Computed values

Crystal, Space group, System, Method, Remark, Calculated band gap [eV], experimental value
CrLiCs2Br6, P-3m1, ↑↑ spin arrangement, LDA+U, -, 1.6, -
Mo2Y2O7, Fd-3m, "+1.6% strain along the [001] axis, no transverse cell relaxation", DFT-PBEsol, -, 0.0, -
ScN, P-6m2, -, DFT-PBEsol, -, 0.0, ScN (Fm-3m): band gap 0.9 eV
SrFeBi2O6, R3, -, B1WC, "doubtful: the step to a band edge, which was taken from another method's bands, may not hold here", 0.6, -
PbZnSeTe, Cc, -, DFT-PBEsol, -, 0.8, -
Hf5SSe4Te5, P3m1, -, DFT-r2SCAN, -, 0.0, -
orthorhombic I, -, -, HSE06+D3, -, 2.1, band gap 1.3 eV
NbV2As, Cmcm, on the lattice of NbV2P, MS1, -, 0.0, -
Sn3NbS2Se6, P2/m, "-1.5% strain along the [001] axis, no transverse cell relaxation", r2SCAN+rVV10, -, 0.0, -
C4H8I4Sn, P-421c, +1% biaxial strain in the (110) plane, DD-r2SCANH, -, 5.6, -
Bi2MnCa3O9, P-3m1, -, DFT-HSE06, -, 0.0, -
C6H12N2Te4Sn, C2/c, -, HISS+SOC, -, 2.3, -
AlAg5Zn2, I4/mmm, -, r2SCAN-L, -, 0.0, -
PdYSb2, P4/nmm, -, DFT-PBEsol, -, 0.0, -
Nb5Ni2, I4/mmm, at 8 GPa, DFT-HSE06, -, 0.0, -
Cd2MgTe3, Cc, uniaxial strain ∥ [010]: +1%, MN12-SX, -, 2.0, -
CrMn2Te6, C2/m, -, r2SCAN+rVV10, -, 0.0, -
W2B, I4/mcm, applied [001]–[100] shear of +3.6%, DFT-HSE06, -, 0.0, "unstrained W2B (I4/mcm): band gap 0 eV (a metal, no gap)"
C6H6O7, P212121, under 0.5 GPa, optB86b-vdW, -, 4.4, -
CoAg, R-3m, no spin, rSCAN, -, 0.0, -
ZrPt2In, Pm-3m, -, DFT-HSE06, -, 0.0, -
Ag3ZnLaSi2, Amm2, -, DFT-r2SCAN, -, 0.0, -
Co2P, Fm-3m, -, DFT-r2SCAN, -, 0.0, -
TlC4O2F2, P-1, uniaxial strain ∥ [010]: +1.5%, DFT-r2SCAN, -, 3.1, -